With GW (G₀W₀@PBE), we obtain for Zn2CdCaO4 (space group Amm2) ((010) plane strained biaxially by +3%, remaining dimensions unchanged) a theoretical band gap Eg of 1.54 eV.

With DFT-PBEsol, we obtain for Ag2SrSi2 (space group I4/mmm) (+3% (001) biaxial strain) a lowest zone-center optical phonon frequency (negative if imaginary) of 72.28 cm⁻¹.

Measurements on SnBaO3 (Pm-3m) find a smallest direct gap of 3.57 eV (cubic perovskite, single crystal, 300 K, STEM-EELS). With PBE0, we obtain for cubic SnBaO3 (space group Pm-3m) (initialized in Pm-3m symmetry) a theoretical lowest direct band-gap energy E_dir of 3.699 eV.

With MACE-MPA-0 (machine-learned potential), we obtain for ZnMn2CdTe4 (space group Cm) (-1% (001) biaxial strain) a strain energy per atom of 0.969 meV/atom and a half-trace of the in-plane stress tensor (compression negative) of -0.467 GPa.

With WC, we obtain for WTa2ZrC4 (space group Cmmm) (+2% (010) biaxial strain) a V/N of 11.6 Å^3/atom.

Calculations on CoFeB (space group Cm) with DFT-PBE yield a V/N of 8.9 Å^3/atom.

Measurements on AlLi (Fd-3m) find a = 6.37 Å (δ, cubic) and a density of 1.725 g/cm³ (δ, cubic). Calculations on beta-AlLi (space group Fd-3m) with DFT-PBEsol yield a cell length a of 6.321 Å, a calculated density of 1.785 g cm⁻³, an average nearest-neighbor distance of 2.737 Å, a shortest Li–neighbor distance in the first coordination shell of 2.737 Å and a longest Li–neighbour distance in the first coordination sphere of 2.737 Å.

With r2SCAN+D3(BJ), we obtain for Mo3NbS8 (space group Pmm2) (+1.2% (010) biaxial strain) an electronic DOS in a window of about ±0.4 eV centered on the Fermi energy of 0.217 states/eV per atom, a strain energy per atom of 4.086 meV/atom and a half-trace of the in-plane stress tensor (compression negative) of 3.203 GPa.